DFT results

| Formula | Space group | Method | Volume [Å³/atom] | experiment |
|---|---|---|---|---|
| Pb3Ge13 | P3m1 | PET-OMat-S (machine-learned potential) | 27 | - |
| alpha-quartz germanium(IV) oxide | P3221 | PBE | 14 | volume = 13.53 Å³/atom (diffraction) |